First-principles data

According to HSE06, chalcopyrite N2SiZn (biaxially strained by +1% in the (110) plane) (remark: without LO-TO splitting) has a highest phonon wavenumber at q = 0 (without LO–TO splitting) of 890 cm-1.
According to PBEsol, YSn2N3 in P-3m1 has a lowest optical phonon frequency at Γ (imaginary shown as negative) of -484.8 cm-1.
According to HSE06, tetragonal AgWZn2 in P4/mmm, No. 123 has a N(E) within ~0.2 eV of EF of 0.245 states/eV per atom, an elastic tensor component C11 of 338.1 GPa, an elastic tensor component C12 of 32.83 GPa, an elastic tensor component C13 of 92.11 GPa, an elastic tensor component C33 of 176.3 GPa and an elastic tensor component C44 of 67.73 GPa.
At the PET-OMAD-S (machine-learned potential) level, hexagonal BFe in P-6m2, No. 187 (remark: without LO-TO splitting) shows a highest phonon wavenumber at q = 0 (without LO–TO splitting) of 652 cm-1.
At the optB86b-vdW+SOC level, AgMnO2 in C2/m (+2% biaxial strain in the (100) plane) (remark: not the ground state) shows a total magnetic moment per atom of 1.00 μB per atom.
According to GW (G₀W₀@PBEsol), rhombohedral Mg5SSeTe3 in R3m, No. 160 (uniaxially strained by +1.6% along [0001]) has a theoretical minimum direct band gap of 2.709 eV.
At the PET-OMat-S (machine-learned potential) level, Nb3VNi4 in I4mm shows a G_VRH of 47.14 GPa, a modulus of elasticity (Hill average) of 130.1 GPa, a largest normal-mode wavenumber at the simulation cell's Brillouin-zone center of 258.5 cm-1, an excess enthalpy over a mechanical mixture of P4/nmm NbNi and P4/nmm VNi of 21.61 meV atom⁻¹, a polycrystalline Poisson's ratio ν (Hill average) of 0.380 and a polycrystalline P-wave velocity of 5.412 km s⁻¹.
At the rVV10 level, orthorhombic F4Fe in Cmmm, No. 65 (uniaxially strained by +0.75% along [100]) (remark: not the ground state; doubtful: two programs disagree under rVV10) shows a mean atomic volume of 12.6 Å^3/atom.
According to r2SCAN+rVV10, rhombohedral Se6SnTiZr in R3, No. 146 has a heat of formation of -1.04 eV/atom.
According to HSE06, Y2Ir3Zn in R-3m has a N(E) within ~0.2 eV of EF of 0.486 states/eV per atom.
According to HSE06, orthorhombic As3GaIn3Sb in Pmm2, No. 25 has a lowest optical phonon frequency at Γ (imaginary shown as negative) of 44.48 cm-1.
At the r2SCAN+rVV10 level, orthorhombic La2NO3Pd2 in Fmmm, No. 69 shows a mean atomic volume of 14.2 Å^3/atom.
At the AM05 level, ZrTi3Zn2N2 in Pm (remark: doubtful: it includes the strain energy of another functional's geometry) shows a heat of formation of -1.16 eV/atom.
At the r2SCAN level, monoclinic AlO3Y in P2_1/m, No. 11 shows a hole conductivity effective mass (directional harmonic mean) of 1.893 mₑ, a G_VRH of 61.56 GPa, a modulus of elasticity (Hill average) of 161.8 GPa, a polycrystalline Poisson's ratio ν (Hill average) of 0.314 and a polycrystalline P-wave velocity of 7.466 km s⁻¹. In experiments on AlO3Y (Pnma), the longitudinal speed of sound is 8.13 km/s (at room temperature, from the elastic moduli and density).
At the SevenNet-0 (machine-learned potential) level, tetragonal Br2CsF4RbTe in I-4m2, No. 119 shows a mean atomic volume of 30.0 Å^3/atom.
According to HSE06, rhombohedral Ga2GeS in R-3m, No. 166 has a N(E) within ~0.2 eV of EF of 0.343 states/eV per atom and an average band velocity magnitude at EF of 10.09 10⁵ m/s.
According to PET-MAD-S 1.6 (machine-learned potential), In2Ga2AlSb5 in R3m has a lowest optical phonon frequency at Γ (imaginary shown as negative) of 27.49 cm-1.
At the PBEsol level, tetragonal GaIn5S8 in I-4, No. 82 shows a mean atomic volume of 22.8 Å^3/atom.
According to r2SCAN+rVV10, orthorhombic MnNi5 in Cmmm, No. 65 has a N(E) within ~0.2 eV of EF of 0.656 states/eV per atom, a spin polarization near EF of -54.96 % and a maximum spin magnetic moment on a single atom of 3.590 Bohr magnetons.
At the HSE06 level, TaZn2Al in P4/mmm shows a mean atomic volume of 15.1 Å^3/atom.
According to PET-OMat-S (machine-learned potential), rhombohedral FeLaO3 (uniaxially strained by -3% along [0001]) has an E(ε) − E(0) of 7.712 meV atom⁻¹ and a uniaxial stress (+ tensile, − compressive) of -6.771 GPa.
At the SevenNet-0 (machine-learned potential) level, tetragonal Ti2W in I4/mmm, No. 139 shows a lowest optical phonon frequency at Γ (imaginary shown as negative) of 106.4 cm-1.
According to HSE06+D3(BJ), tetragonal Te2V3 in I4/mmm, No. 139 (remark: without LO-TO splitting) has a highest phonon wavenumber at q = 0 (without LO–TO splitting) of 358 cm-1.
At the LDA level, AgHg2InTe4 in I-42m shows an elastic tensor component C44 of 21.64 GPa, a largest normal-mode wavenumber at the simulation cell's Brillouin-zone center of 167.3 cm-1, a polycrystalline Poisson's ratio ν (Hill average) of 0.357, a polycrystalline P-wave velocity of 3.092 km s⁻¹, a polycrystalline transverse sound velocity of 1.459 km s⁻¹ and an elastic Debye temperature θD of 152.1 K.